Formula & Symmetry & System & Theory & Remark & Result & observed \\
\hline
defect chalcopyrite Ga$_2$HgS$_4$ & - & on the r2SCAN structure & PBE0 & - & computed band gap E$_g$ 3.32 eV & band gap 2.84 eV \\
zinc-blende HgSe & F$\bar{4}$3m & - & HSE06+D3 & without LO-TO splitting & top zone-centre optical mode 133 cm⁻¹ & highest zone-centre phonon 132 cm⁻¹ (far-infrared reflectivity) \\
C15 ScAl2 & Fd-3m & - & SCAN & - & a-axis lattice constant 7.551 angstrom & a = 7.579 Å (MgCu2 type) \\
orthorhombic AuLa & Pnma & - & MACE-MPA-0 (a learned potential that was trained on PBE), at its own relaxed structure and not DFT's & - & volume per atom 27.9 Å³/atom & - \\